Calculated properties

Cd2Pb3Sn3S8 [Pmm2], +1.5% uniaxial strain along [100], other dimensions held | r²SCAN | computed electronic band gap 0.00 eV
Ti2TaCr [P4/mmm] | MACE-MPA-0 (machine-learned potential) | volume 15.6 A^3/atom
In<sub>3</sub>Ga<sub>4</sub>P<sub>4</sub>As<sub>3</sub> [R3m], biaxially strained by -1.5% in the (0001) plane | HSE | lattice constant a 4.010 Å | crystallographic density D<sub>x</sub> 4.954 g cm⁻³ | average nearest-neighbor distance 2.438 Å
IrPdGe [P4/nmm], +1% biaxial strain in the (100) plane | r²SCAN | unit cell dimension c 6.310 Å | crystallographic density D<sub>x</sub> 12.91 g cm⁻³ | average nearest-neighbor distance 2.419 Å | shortest center-to-vertex distance in the Ir coordination polyhedron 2.467 Å | longest Ir–neighbour distance in the first coordination sphere 3.103 Å | out-of-plane strain normal to (100) -1.177 %
TaWCo<sub>3</sub>Cu [R3m] | HSEsol | magnetic moment 1.27 Bohr magnetons per atom
Au6InSn2 [C2/m], +1.5% shear strain between [100] and [010] | GGA-PBEsol | average nearest-neighbor distance 2.832 Å | shortest center-to-vertex distance in the In coordination polyhedron 2.834 Å | longest In–neighbour distance in the first coordination sphere 2.913 Å
BaPtZn<sub>3</sub> [Pm-3m] | LDA+SOC | density of states within about 0.2 eV of the Fermi energy 0.492 states/eV per atom
YC [Cmcm] | HISS+SOC | volume 16.0 A^3/atom
C<sub>4</sub>H<sub>12</sub>F<sub>4</sub>O<sub>2</sub>Se<sub>2</sub>Sn<sub>2</sub> [P-1], at 0.5 GPa | rVV10 | volume 11.6 A^3/atom
Y2Mn3RuSi4 [P-4m2] | r²SCAN | minimum optical phonon frequency ω<sub>min</sub> at the Γ point (imaginary modes negative) 117.8 cm-1
Rb<sub>3</sub>TaSeTe<sub>3</sub> [R3m], lattice fixed to that of K<sub>3</sub>TaSeTe<sub>3</sub> | DFT-LDA | computed E<sub>g</sub>^dir 1.269 eV
YAuTe<sub>2</sub> [P-3m1] | r²SCAN (remark: doubtful: the gap is so narrow that the bands may be inverted) | electron band mass 0.31 m_e
KCuC<sub>2</sub> [P4/mmm] | SevenNet-0 (machine-learned potential) | compression modulus 32 GPa
Ta2Re [I4/mmm], on the lattice of Ta2Cr | HSE | compression modulus 333 GPa
LaY<sub>3</sub>Ag<sub>4</sub>O<sub>4</sub> [I4mm], biaxially strained by +2% in the (100) plane | r²SCAN | unit cell dimension c 15.41 Å | crystallographic density D<sub>x</sub> 6.329 g cm⁻³ | average nearest-neighbor distance 2.454 Å | shortest center-to-vertex distance in the Y coordination polyhedron 2.227 Å | longest Y–neighbour distance in the first coordination sphere 2.234 Å | out-of-plane strain normal to (100) -0.798 %
IrRh<sub>2</sub>Co<sub>2</sub>Pt<sub>3</sub> [Fmmm] | PBEsol+DMFT | largest screened d-shell local moment in the paramagnetic phase 1.184 μB | instantaneous d-shell moment (maximum over sites) 1.780 μB | quasi-particle mass in units of the bare band mass 1.990
BaMoWO6 [P-31m] | r²SCAN (remark: doubtful: a missing or small moment may come from starting with too little spin, or none) | magnetic moment 0.13 Bohr magnetons per atom
FeRh<sub>2</sub>Ga [P4/mmm] | PET-OMat-S (machine-learned potential) | volume 13.8 A^3/atom
anticotunnite Mg<sub>2</sub>Ge, biaxially strained by +0.8% in the (001) plane | r²SCAN | lattice constant a 7.101 Å | b 4.239 Å | unit cell dimension c 8.005 Å | crystallographic density D<sub>x</sub> 3.342 g cm⁻³ | average nearest-neighbor distance 2.696 Å | shortest center-to-vertex distance in the Ge coordination polyhedron 2.645 Å [experiment: unstrained Mg2Ge (antifluorite, Fm-3m): density = 3.08 g/cm³]
BaSrNi<sub>2</sub>Sn<sub>2</sub> [Cm] | DFT-LDA | computed electronic band gap 0.00 eV
CmPd<sub>3</sub> [Pm-3m] | rVV10 | density of states within about 0.4 eV of the Fermi energy 0.541 states/eV per atom | max. atomic spin moment m<sub>s</sub> 6.629 μB
B<sub>2</sub>NSb, freestanding sheet | LAK | computed electronic band gap 0.35 eV
Lu2Br5 [P21/m], -3% uniaxial strain along [010] | r2SCAN+D3(BJ) | computed electronic band gap 0.00 eV
C<sub>4</sub>H<sub>5</sub>BrN<sub>2</sub>O [P-1] | r2SCAN+rVV10 | volume 10.7 A^3/atom [experiment: volume = 11.53 Å³/atom (293 K, diffraction)]